1. SrBiVO5 (#61): r²SCAN+U calculated Eg 3.78 eV
2. AgCu2PS4 (#31): DD-r²SCANH with spin-orbit coupling calculated Eg 2.48 eV
3. La2SnI8 (C2/m): HSE06 hybrid DFT calculated Eg 2.42 eV
4. K3BiTe3 (#198): HSE06+D3 calculated Eg 2.14 eV
5. CaNb4O11 (#182): HSE06 hybrid DFT calculated Eg 4.24 eV
6. wurtzite-stannite Cu2HgGeS4 (#31): r2SCAN meta-GGA calculated Eg 0.36 eV [measured: band gap 1.6 eV (high-temperature orthorhombic)]
7. Mg3Se2S (#164): HSE06 hybrid DFT calculated Eg 2.79 eV
8. AgCuIn2S4 (I-4): HSE06 hybrid DFT calculated Eg 1.25 eV
9. Sc2AlTe (#63): HSE06 hybrid DFT calculated Eg 0.00 eV
10. Nb2Al3 (I4/mmm): r2SCAN meta-GGA calculated Eg 0.00 eV
11. Ag2TiSe3 (#12): DD-r²SCANH with spin-orbit coupling calculated Eg 0.83 eV
12. orthorhombic SrHfO3 (#62), treated as non-magnetic: r²SCAN+rVV10 calculated Eg 4.78 eV [measured: SrHfO3 (Pnma): band gap 6.1 eV (film, spectroscopic ellipsometry)]
13. La2SbN (#64): HSE06 hybrid DFT (remark: without spin-orbit coupling) calculated Eg 0.17 eV
14. AgZnGaSe3 (#8): HSE06 with spin-orbit coupling calculated Eg 1.14 eV
15. WMoO4 (#2): HSE06 hybrid DFT calculated Eg 0.00 eV
16. TiTaMo (Cm), no spin: r2SCAN meta-GGA calculated Eg 0.00 eV
17. Bi3SbTe6 (#11): evGW0 calculated Eg 1.05 eV
18. Sr3WN4 (#114): HSE06 hybrid DFT calculated Eg 3.22 eV
19. Ca4As2Se (I-42d): HSE06 hybrid DFT calculated Eg 2.38 eV
20. NaAlTe2 (#140): r2SCAN meta-GGA calculated Eg 1.78 eV
21. Bi4As2S3 (#164): HSE06+D3 calculated Eg 0.89 eV
22. SrHf(BO3)2 (#148): G0W0 with spin-orbit coupling calculated Eg 8.16 eV
23. K2WO4 (C2/m): HSE06 hybrid DFT calculated Eg 6.26 eV
24. Mg4ZnSe5 (R3m): HSE06 hybrid DFT calculated Eg 3.01 eV